{"compound": "WC-type NbN", "space_group": "P-6m2", "method": "PBEsol", "remark": "doubtful", "Drude plasma energy ħω_p along the c axis [eV]": 1.471, "expt.": "NbN (Fm-3m): plasma energy 7.17 eV (film, 295 K, Drude-Lorentz fit to published optical spectra)"}